First-principles data

BeAl₂GeO₆ in Pnma, #62 | r2SCAN meta-GGA | volume 8.5 Å³/atom
ScCo₃B in Pm3̄m, #221 | r2SCAN meta-GGA | volume 11.4 Å³/atom
Mg₉In₁₄GeS₃₂ in Cmm2, #35 | r2SCAN meta-GGA | volume 22.3 Å³/atom
GaAl₄P₅ in Cmc2₁, #36 | r²SCAN+rVV10 | volume 20.4 Å³/atom
PbTcO3 in I4/mcm | r2SCAN meta-GGA | volume 12.6 Å³/atom
WGe₂ in Pnma, #62 | r2SCAN meta-GGA | volume 15.7 Å³/atom
Ta₂W₂C₃ in Pmc2₁, #26 | r2SCAN meta-GGA | volume 11.7 Å³/atom
Cu₂MoO₄ in R3̄, #148 | r²SCAN+U | volume 14.3 Å³/atom
Cs₂CuAlCl₅F in P1̄, #2 | HSE06 hybrid DFT | volume 37.2 Å³/atom
alpha-La₂S₃ | r²SCAN+rVV10 | volume 25.0 Å³/atom; vs lab value: volume 25.78 Å³/atom (diffraction)
Hf₂Zr₅B₄N₄ in R3̄m, #166 | r2SCAN meta-GGA | volume 12.0 Å³/atom
Rh₂PtGe₃ in Pnma, #62 | r2SCAN meta-GGA | volume 15.5 Å³/atom
cubic HfO2 in Fm-3m | HSE06 hybrid DFT | volume 10.8 Å³/atom; vs lab value: volume 11.15 Å³/atom (diffraction)
NaBa₂SrCdAsS₃ in R3m, #160 | r2SCAN meta-GGA | volume 28.7 Å³/atom
NaGdOs₃Si₃ in P4/nmm, #129 | r2SCAN meta-GGA | volume 17.9 Å³/atom
NaMo₃N₄ in P3̄m1, #164 | r2SCAN meta-GGA | volume 10.4 Å³/atom
AcOF in R3̄m, #166 | r2SCAN meta-GGA | volume 17.8 Å³/atom
Dy₆Ni₁₆Al₇ in Fm3̄m, #225 | r2SCAN meta-GGA | volume 14.7 Å³/atom
K₂ZrO₂(O₂) in P1̄, #2, spin-restricted | r2SCAN meta-GGA | volume 16.8 Å³/atom
Ca₄PoSe₃ in R3̄m, #166 | r2SCAN meta-GGA | volume 28.1 Å³/atom
Cu₂ReCl₆ in P2₁/c, #14 | r²SCAN+rVV10 | volume 21.3 Å³/atom
TiWCo₆ in P4/mmm, #123 | r2SCAN meta-GGA | volume 11.4 Å³/atom
1T-TiSe₂ | r²SCAN+rVV10 | volume 22.1 Å³/atom; vs lab value: volume 21.80 Å³/atom (diffraction)
Fe₆SnSb in P6̄m2, #187 | r2SCAN meta-GGA | volume 14.2 Å³/atom